Simulation summary

Within DFT-PBEsol, SrY₂F₈ in #12 (-1.5% strain applied along the [001] axis) is found to have a mean electronic dielectric constant ε_∞ of 2.578 and a polarization-averaged long-wavelength refractive index of 1.606. Within DFT-r2SCAN, NaYSSe in R3m is found to have a calculated E_g^dir of 3.248 eV. Within DFT-PBEsol, InGa2SbAs2 in Cm is found to have a θ_D from the mean sound velocity of 269.8 K. Within MEAM (force field), WNi4 in I4/m (+2.4% uniaxial strain along [110], other dimensions held) is found to have a strain energy of 8.214 meV/atom and an applied uniaxial stress (σ > 0 for tension) of 9.099 GPa. Sb4O2S2TeSe in Cm (+2% uniaxial strain along [010], other dimensions held) was studied in rVV10, where its calculated E_g^dir equals 0.857 eV. Within DFT-HSE06, KNa₂SbO₄ in #121 is found to have a formation enthalpy of -1.64 eV atom⁻¹. Within DFT (LDA), Fe₃MoAl₂ in #156 is found to have a magnetic moment of 0.83 μ_B/atom. Mg₃N₂ in #194 (ε_biax = -2.25% in the (0001) plane, all other strains zero) was studied in DFT-HSE06, where its calculated band gap equals 2.72 eV. Measurements on unstrained Mg3N2 (Ia-3) find a band gap of 2.8 eV. Within HSE12, YHgGa2Al in F222 is found to have a calculated band gap of 0.00 eV. Ga₂Al₂PSbAs₂ in #42 was studied in GFN1-xTB (tight binding), where its polycrystalline shear wave velocity equals 2.419 km s⁻¹ and its θ_D from the mean sound velocity equals 281.9 K. Within DFT (LDA), Au₂InGaTe₄ in #121 is found to have a cell volume per atom of 30.3 A^3/atom. TiRu₂PtAl₂ in #65 was studied in DFT-PBEsol, where its cell volume per atom equals 13.8 A^3/atom.